{"compound": "IrNb deposited on amorphous silica", "method": "r²SCAN", "remark": "a learned potential made the glass", "unrelaxed interfacial separation energy per unit area [J/m2]": 1.716}
{"compound": "ZnInGaSeS3", "space_group": "P1", "method": "r²SCAN", "root-mean-square displacement of Zn along one axis at 298 K [angstrom]": 0.112, "root-mean-square displacement of In along one axis at 298 K [angstrom]": 0.105, "root-mean-square displacement of Ga along one axis at 298 K [angstrom]": 0.104, "root-mean-square displacement of Se along one axis at 298 K [angstrom]": 0.103, "root-mean-square displacement of S along one axis at 298 K [angstrom]": 0.105}
{"compound": "BaRh2Ge2", "space_group": "No. 139", "method": "r²SCAN", "first (lowest) plasmon energy [eV]": 11.39, "hyperbolic bandwidth [eV]": 0.00}
{"compound": "Hf2Mn3Ni", "space_group": "No. 166", "method": "r²SCAN", "T_C [K]": 522, "T_ord (mean field) [K]": 650, "paramagnetic Curie temperature θ_p [K]": 650, "width of the magnon spectrum [meV]": 221, "quadratic spin-wave dispersion coefficient [meV Å²]": 406, "exchange stiffness coefficient [pJ/m]": 14}
{"compound": "CrRhO4", "space_group": "Cmmm", "method": "r²SCAN", "width of the magnon spectrum [meV]": 231, "quadratic spin-wave dispersion coefficient [meV Å²]": 735, "exchange stiffness coefficient [pJ/m]": 5.4}
{"compound": "MgIr3Al2", "space_group": "No. 123", "method": "r²SCAN", "minimum unscreened ħω_p over polarizations [eV]": 5.83, "first (lowest) plasmon energy [eV]": 19.81, "hyperbolic bandwidth [eV]": 0.00}
{"compound": "InAlN (In fraction 0.3125)/AlGaN (Al fraction 0.125) interface (substrate: GaN(0001))", "method": "HSE06 with spin–orbit coupling", "remark": "this method failed a lab check: barrier for holes", "VBM of In0.3125Al0.6875N relative to Al0.125Ga0.875N [eV]": -0.091}
{"compound": "bodieite (Bi2(SO4)(TeO3)2)", "system": "carbon replacing oxygen, Wyck. 8f, x/a = 0.2, y/b = 0.39, z/c = 0.01", "method": "r2SCAN with HSE06 band edges", "remark": "further charges may be stable", "300 K emission peak width (FWHM) for capture of a VBM hole by the -2 charge state [eV]": 0.60}
{"compound": "Ni5Pt6Ga", "space_group": "No. 65", "method": "r2SCAN with spin–orbit coupling", "Ga orbital moment for magnetization along the a axis [μB]": -0.003, "μ_orb of Ga (spins ∥ b) [μB]": -0.005}
{"compound": "K4Ba3PaO8", "space_group": "No. 12", "method": "r2SCAN shifted to the HSE06 gap", "α_dir(589 nm) [per μm]": 27}
{"compound": "Mg2Al2Se5", "space_group": "P-3m1", "method": "HSE06 with spin–orbit coupling", "n_i(900 K) [cm⁻³]": 1.7e+14}
{"compound": "BaCuTeF", "space_group": "No. 129", "system": "based on the r2SCAN crystal structure", "method": "G0W0@r2SCAN", "computed E_g^dir [eV]": 2.22, "measured": "band gap 2.3 eV"}
{"compound": "SmPtSn", "space_group": "No. 62", "method": "r²SCAN", "V_zz(Pt) [×10²¹ V/m²]": 9.83, "asymmetry parameter η of the Pt EFG tensor": 0.56}
{"compound": "VFeNiPt", "space_group": "No. 119", "method": "r2SCAN with spin–orbit coupling", "Ni orbital moment for magnetization along the a axis [μB]": 0.011, "Pt orbital moment for magnetization along the a axis [μB]": 0.069}
{"compound": "NbCoP", "space_group": "Pnma", "method": "r2SCAN with spin–orbit coupling", "magnetocrystalline anisotropy coefficient [MJ/m³]": 0.58, "MAE [meV per magnetic atom]": 0.14, "anisotropy field B_a [T]": 6.1, "magnetic hardness parameter": 3.58, "upper bound on (BH)_max [kJ/m³]": 11}
{"compound": "FeMo2O8(O2)", "space_group": "No. 2", "method": "r2SCAN+rVV10 shifted to the HSE06 gap", "n (λ = 589 nm, E at 39° to b)": 2.17, "589 nm refractive index for polarization 25° off the c-axis": 2.26, "real part of the refractive index at 589 nm with the electric field 45° off the a axis": 2.55}
{"compound": "sodium iron double molybdate", "space_group": "No. 15", "system": "for T = 300 K", "method": "r2SCAN+U", "percentage of the inverse lifetime of heat-carrying phonons due to four-phonon collisions": 14, "percentage of lattice thermal conductivity from wave-like tunnelling": 33}
{"compound": "PdS2O7", "space_group": "P21/c", "system": "at 300 K", "method": "r²SCAN", "a-axis phonon thermal conductivity κ_ph [W/m-K]": 3.0, "κ_L,b [W/m-K]": 1.9, "phonon thermal conductivity parallel to c [W/m-K]": 2.2}
{"compound": "VCrFeGa", "space_group": "F-43m", "method": "r²SCAN", "ΔE_hull [meV/atom]": 64, "cohesive energy E_c [eV per atom]": 4.02, "electronic DOS g(E_F) [per eV per atom]": 0.67, "Sommerfeld constant without mass enhancement [mJ/(mol K²)]": 6.32, "calculated density [g cm⁻³]": 7.24}
{"compound": "a-Zr-B-Nb (22 at.% B and 11 at.% Nb, balance Zr)", "method": "r²SCAN", "remark": "a learned potential made the glass; the density missed its lab check", "modulus of elasticity [GPa]": 84.712, "mean coordination by solid-angle shells": 11.700, "mean bond length by solid-angle shells [Å]": 3.007}
{"compound": "FeIrS4", "space_group": "No. 14", "method": "r²SCAN", "V_zz(Ir) [×10²¹ V/m²]": -4.09, "asymmetry parameter η of the Ir EFG tensor": 0.82, "Ir quadrupolar coupling constant C_Q (absolute value) [MHz]": 80.6, "highest zero-field quadrupole resonance frequency of the Ir nuclei [MHz]": 44.6}
{"compound": "Sr2RhIrZn6", "space_group": "R-3m", "system": "193Ir Mössbauer spectrum", "method": "r²SCAN", "Mössbauer quadrupole splitting of iridium [mm/s]": -0.24, "V_zz(Ir) [×10²¹ V/m²]": -1.58, "asymmetry parameter η of the Ir EFG tensor": 0.00}
{"compound": "VMo3Ga2C2", "space_group": "No. 156", "method": "r2SCAN with spin–orbit coupling", "magnetocrystalline anisotropy coefficient [MJ/m³]": 0.066, "MAE [meV per magnetic atom]": 0.043}
{"compound": "I41md NbP(001) on Pnma PdGe(111)", "method": "r2SCAN+rVV10", "remark": "the work of separation and contact potential missed their lab checks", "work per unit area to separate the interface into two free surfaces [J/m2]": 1.92, "interfacial contact potential [eV]": 0.05}
{"compound": "BaMgPt2Ga", "space_group": "No. 119", "method": "r²SCAN", "V_zz(Pt) [×10²¹ V/m²]": -19.0, "asymmetry parameter η of the Pt EFG tensor": 0.97}
{"compound": "BiI2Br", "space_group": "C2/m", "method": "r2SCAN+rVV10", "root-mean-square displacement of Bi along one axis at 298 K [angstrom]": 0.149, "root-mean-square displacement of I along one axis at 298 K [angstrom]": 0.172, "root-mean-square displacement of Br along one axis at 298 K [angstrom]": 0.176}
{"compound": "Ag2Ga2Te3Se", "space_group": "No. 5", "method": "r2SCAN+rVV10", "rms vibrational amplitude of Te in the a direction at 298 K [angstrom]": 0.133, "b-axis RMS displacement of Te at 298 K [angstrom]": 0.123, "rms displacement of Te along c at 298 K [angstrom]": 0.120, "rms vibrational amplitude of Se in the a direction at 298 K [angstrom]": 0.114, "b-axis RMS displacement of Se at 298 K [angstrom]": 0.120, "rms displacement of Se along c at 298 K [angstrom]": 0.124}
{"compound": "TiFePtZn", "space_group": "No. 216", "method": "r²SCAN", "Fermi-level density of states [per eV per atom]": 0.32}
{"compound": "Sr8PtAgAu2", "space_group": "P2/m", "system": "197Au Mössbauer spectrum", "method": "r²SCAN", "Mössbauer quadrupole splitting of gold [mm/s]": -0.30, "V_zz(Au) [×10²¹ V/m²]": -2.80, "asymmetry parameter η of the Au EFG tensor": 0.28}
{"compound": "film of scandium trialuminide (111) on yttrium orthoaluminate (010) (orthorhombic perovskite structure)", "method": "r2SCAN+rVV10", "remark": "this method failed a lab check: a work of adhesion's change between two substrates", "reversible work per unit area to separate the interface into two free surfaces [J/m2]": 0.89, "work of adhesion W_ad (at most 2γ_metal) [J/m2]": 0.89, "contact angle θ [deg]": 114}
{"compound": "SrLaAuS3", "space_group": "No. 63", "method": "r²SCAN", "V_zz(Au) [×10²¹ V/m²]": 11.4, "asymmetry parameter η of the Au EFG tensor": 0.99, "Au quadrupolar coupling constant C_Q (absolute value) [MHz]": 151, "highest zero-field quadrupole resonance frequency of the Au nuclei [MHz]": 87.3}
{"compound": "dichromium phosphide", "space_group": "No. 189", "method": "r2SCAN with spin–orbit coupling", "magnetocrystalline anisotropy coefficient [MJ/m³]": 0.51, "MAE [meV per magnetic atom]": 0.062, "anisotropy field B_a [T]": 4.6, "magnetic hardness parameter": 2.87, "upper bound on (BH)_max [kJ/m³]": 15}